Formula  Symmetry  System  Method  Result  observed
WPt2Al4  R-3m  -  r2SCAN meta-GGA  formation enthalpy -0.65 eV per atom  -
germanium monoxide (GeO)  Cmce  -  rev-vdW-DF2  mass per unit volume 4.888 g cm⁻³; average nearest-neighbour interatomic distance 1.955 Å; length of lattice vector a 4.497 Å; unit-cell parameter b 4.779 Å; cell parameter along the c axis 11.21 Å; average distance from the Ge site to its 4 nearest neighbors 2.166 Å  -
Cs2AgAuCl6  I4/mmm  +2.4% uniaxial strain along [001]  DFT (PBEsol)  computed E_gap 0.59 eV  -
PbHgS2  P3m1  -  r2SCAN meta-GGA  volume 26.9 A^3/atom  -
tetragonal copper cadmium germanium selenide  -  (100) plane strained biaxially by -3%  HSE06 hybrid DFT  cell parameter along the c axis 10.82 Å; mass per unit volume 5.714 g cm⁻³; average nearest-neighbour interatomic distance 2.420 Å; minimum first-shell coordination distance d_min of Cd 2.660 Å; maximum first-shell Cd–neighbour separation r_max 2.660 Å; lattice strain perpendicular to the (100) planes 3.528 %  unstrained Cu2CdGeSe4 (I-42m): a = 5.747, c = 11.051 Å (powder X-ray diffraction); unstrained Cu2CdGeSe4 (stannite, I-42m): density = 5.707 g/cm³ (300 K, X-ray)
rocksalt strontium sulfide  -  -  r2SCAN meta-GGA  computed minimum direct energy gap 3.384 eV  smallest direct gap = 4.83 eV (NaCl structure, 2 K, at X)
HNiO2  Pmn21  -  rev-vdW-DF2  density of states within about 0.2 eV of the Fermi energy 0.371 states/eV per atom  -
AlV3C2N2  P-6m2  -  HSE06 hybrid DFT  net spin moment 0.34 μB/atom  -